rev-vdW-DF2 gives monoclinic Ge3SSe3Te2 (space group Cm, monoclinic) an average volume per atom of 25 A^3/atom.
PET-OMat-S (machine-learned potential) gives PrRhNiSnSb (space group P4/nmm) an elastic constant C44 of 53.58 GPa, a Poisson's ratio (Voigt–Reuss–Hill average) of 0.320, a polycrystalline longitudinal elastic wave velocity vl of 4.301 km/s, a transverse acoustic velocity vT in polycrystalline form of 2.214 km/s and a Debye characteristic temperature from elastic data of 269.2 K.
HSE06+D3 gives C4H7BrINS2 (space group Cc) (-1.5% uniaxial strain along [100]) a calculated smallest valence-to-conduction band gap at the same k-point of 3.660 eV.
DFT (LDA) predicts that CsCoCl3 (space group P63/mmc) (+0.75% biaxial strain in the (0001) plane) has a DOS near EF (about ±0.2 eV) of 0.951 states/eV per atom, a spin polarisation of the electronic states near the Fermi level of -99.91 % and a maximum local spin moment of 2.395 μB. Experiment gives CsCoCl3 (P63/mmc) an ordered moment of 3.11 μB (for Co, extrapolated to 0 K, by neutron diffraction, on a single crystal).
HSE12s predicts that cubic KHgF3 (space group Pm-3m, cubic) has an average volume per atom of 18 A^3/atom. In experiments on KHgF3 (Cmmm), the volume is 17.15 Å³/atom (diffraction).
DFT-PBEsol gives tetragonal MoCrPt6 (space group P4/mmm, tetragonal) (+2% biaxial strain in the (100) plane) a lattice constant c of 7.954 Å, a density of 18.21 g/cm³, an average nearest-neighbour interatomic distance of 2.739 Å, a smallest first-neighbour distance of platinum of 2.734 Å, a maximum distance from Pt to its first-shell neighbors of 2.829 Å and a perpendicular strain ε⊥ along the (100) normal of -2.273 %.
hybrid DFT (HSE06) predicts that Hf2Mn (space group I4/mmm) (on the lattice of Ta2Mn) has a DOS near EF (about ±0.2 eV) of 0.654 states/eV per atom, an average vF of 4.783 10⁵ m/s, a GH of 97.41 GPa, a modulus of elasticity (Hill average) of 253.6 GPa, an elastic constant C11 of 395.2 GPa and an elastic constant C12 of 114.0 GPa.
hybrid DFT (HSE06) predicts that monoclinic Ru3CoCu6Al2 (space group Cm, monoclinic) has a calculated energy gap of 0.0 eV.